Calculated properties

orthorhombic AlPd (#59) (with the lattice vectors of NiAl) was studied in PET-OMat-S (machine-learned potential) (remark: without LO-TO splitting), where its highest Γ-point phonon frequency equals 427 1/cm.
MgS (P42/mnm) was studied in PBEsol (remark: without LO-TO splitting), where its highest Γ-point phonon frequency equals 365 1/cm. As measured, MgS (Fm-3m) has a highest zone-centre phonon of 240 cm⁻¹ (infrared spectroscopy).
trigonal Al<sub>2</sub>GaIn<sub>3</sub>N<sub>6</sub> (#156) was studied in optPBE-vdW, where its orientationally averaged effective hole mass (harmonic average) equals 0.342 m_e, its polycrystalline shear modulus in the Voigt-Reuss-Hill approximation equals 71.32 GPa, its Hill-averaged Young's modulus equals 183.7 GPa, its C<sub>11</sub> equals 241.3 GPa and its C<sub>12</sub> equals 95.22 GPa.
hexagonal AlScB<sub>4</sub> (#191) ((1,1) superlattice) was studied in r2SCAN, where its e-ph resistivity at 300 K (I ∥ ab) equals 10.02 uOhm cm, its c-axis electron-phonon resistivity at 300 K equals 5.207 uOhm cm, its dimensionless electron–phonon coupling λ<sub>el</sub>-ph equals 0.308 and its electron mean free path λ (300 K) equals 16.62 nm.
tetragonal Al<sub>2</sub>GaZr (#139) was studied in vdW-DF3-opt1, where its B<sub>0</sub> equals 107 GPa.
LiBaScAs2 (I-4m2) was studied in PBEsol, where its elastic Debye temperature θ<sub>D</sub> equals 267.4 K.
CrB-type tantalum monoboride (+1.5% axial strain along [001] at fixed cross-section) was studied in r2SCAN (remark: without LO-TO splitting), where its highest Γ-point phonon frequency equals 583 1/cm.
rhombohedral Ga<sub>7</sub>P<sub>4</sub>As<sub>2</sub>Sb (#160) was studied in PET-OMat-S (machine-learned potential), where its B<sub>0</sub> equals 63 GPa.